First-principles data

formula  space group  system  method  remark  valence band maximum below the vacuum level [eV]  observed
Y2O3  R-3c  (0001) surface, 5.0 Å film  PBEsol  -  3.40  -
Bi3SbSe6  -  sheet  PBEsol  doubtful  5.75  -
Al₂BN₃  -  two-dimensional (2D) nanosheet  PBE+D4  -  5.30  -
CdScInO4  R3m  (11-20) surface, 3.5 Å film  HSE06+D3(BJ)  -  6.97  -
(111)-oriented Mg₃P₂ surface  Pn3̄m  thickness t = 10.4 Å  PBEsol  -  4.36  -
rock-salt PbTe  Fm-3m  (001) surface, 16.1 Å film  HSE06@PBE  -  4.69  PbTe (Fm-3m): ionisation energy 5 eV (photoemission threshold)
(110)-oriented rocksalt CsF surface  Fm3̄m  thickness t = 4.3 Å  RPBE  -  5.16  -
(010)-oriented Al₂AsN surface  Cm  thickness t = 3.6 Å  PBEsol  -  5.61  -
(110)-oriented CdTe surface  -  thickness t = 4.6 Å  PBEsol+D3  -  5.36  ionisation energy 5.8 eV ((110) face)
(010)-oriented TaNbAsP surface  Imm2  thickness t = 3.4 Å  PBE  -  4.85  -
(112̄0)-oriented ordered In₀.₅Al₀.₅As surface  P3m1  thickness t = 8.3 Å  r²SCAN  -  5.53  -
(100)-oriented Sr₂ZrTiO₆ surface  I4/m  thickness t = 8.5 Å  r²SCAN  -  6.26  -
GaAlN2  R3m  (11-20) surface, 4.7 Å film  LDA  -  5.54  -
(0001)-oriented hexagonal Na₃Sb surface  P6₃/mmc  thickness t = 9.5 Å  r²SCAN  -  2.89  Na3Sb (P63/mmc): ionisation energy 3.1 eV (film, photoelectric threshold energy, photoemission threshold)
GaTe  -  two-dimensional (2D) nanosheet  HSE06  -  5.65  -
Janus SnSSe  P3m1  sheet, 4 layers  PBE0@PBE  doubtful  6.32  -
BiSbTe₃  R3m  two-dimensional (2D) nanosheet, 1-layer slab  HSE06  doubtful  5.37  -
BN  P-6m2  sheet, 2 layers  LDA  doubtful  6.13  -
InS  -  two-dimensional (2D) nanosheet  PBE  -  6.36  -
Hf3Zr2S10  C2/m  sheet, 1 layer  LDA  -  6.56  -
alpha-PtO2  P-3m1  sheet, 4 layers  PBE+D3(BJ)  -  6.90  -
zinc-blende GaSb  F-43m  (110) surface, 8.8 Å film  LDA  -  4.65  ionisation energy 4.91 eV ((110) face)
(110)-oriented zincblende AlP surface  -  thickness t = 3.9 Å  HSEsol  -  6.58  -
(112̄0)-oriented 2H-InAs surface  -  thickness t = 4.4 Å  PBE  -  5.29  InAs (F-43m): ionisation energy 5.3 eV (photoemission threshold)